Within HSE, In4GaAs5 (space group I-4m2) is found to have a calculated smallest valence-to-conduction band gap at the same k-point of 0.207 eV. In experiments on In0.8Ga0.2As (alloy, zinc blende, F-43m), the band gap is 0.51 eV (film, 300 K, photoluminescence).
Within GW (G0W0@PBE), InAlP2 (space group P-4m2) (-0.8% biaxial strain in the (001) plane) is found to have a calculated smallest valence-to-conduction band gap at the same k-point of 2.298 eV. In experiments on Al0.5In0.5P (alloy, F-43m), the smallest direct gap is 2.69 eV (film, 5 K).